Computed values

When InSe3 (P1) is calculated with r2SCAN+rVV10, the K_0 is 20 GPa. We ran DFT (r2SCAN) on Ag2CdZn3Ga2S8 (P1) and found that its E_form is -0.78 eV atom⁻¹. We ran r2SCAN+rVV10 on PbLa2O2 (I4/mmm) and found that its K_0 is 57 GPa. We ran hybrid DFT (HSE06) on Ca2BiScO6 (P2_1/c) and found that its calculated band gap is 3.92 eV. We ran PBE0 on Ca7ZnF16 (Fm-3m) and found that its volume per atom is 13.2 Å³/atom. When interstitial F in NdPdP (P63/mmc) is calculated with DFT (r2SCAN) (remark: 4f moments left out), the interstitial fluorine binding energy is 3.60 eV, the excess volume of the cell with one added F atom over the pristine cell is 7.7 Å3 and the change in the cell's net magnetic moment due to a single fluorine interstitial is 0.00 μ_B. We ran hybrid DFT (HSE06) on Cu3AsS4 (Pmn2_1) and found that its calculated band gap is 1.29 eV. Measurements on it find a band gap of 1.24 eV. We ran DFT (r2SCAN) on Ca2Pd2Bi (Fdd2) and found that its K_0 is 59 GPa. We ran DFT (r2SCAN) on Co13Ga3 (Amm2) and found that its magnetic moment per atom is 1.34 μB/atom. When CsAgZrTe3 (Cmcm) is calculated with r2SCAN+rVV10, the shear modulus G is 18 GPa and the elastic modulus (E) is 45 GPa. We ran DFT (r2SCAN) on Nd2CoC (Immm) and found that its E_form is -0.19 eV atom⁻¹. When ScMnPt2 (P4/mmm) is calculated with DFT (r2SCAN), the K_0 is 164 GPa. When beta-CdP2 (P4_32_12) is calculated with a search for surface states (r2SCAN), the calculated energy depth to which empty surface states extend into the bandgap is 0.00 eV, the calculated band gap narrowing due to occupied surface states is 0.00 eV and the calculated part of the energy gap E_g taken up by surface states is 0.00 eV. We ran hybrid DFT (HSE06) on ScInS3 (Cmc2_1) and found that its calculated band gap is 2.65 eV. When Mn7F16 (C2/m) is calculated with r2SCAN+U, the K_0 is 63 GPa. We ran DFT (r2SCAN) on double perovskite Sr2LaBiO6 and found that its electron self-trapping energy is 0.56 eV, its electron polaron level below the CBM is 1.56 eV and its depth of the small electron polaron state localised on bismuth is 1.56 eV.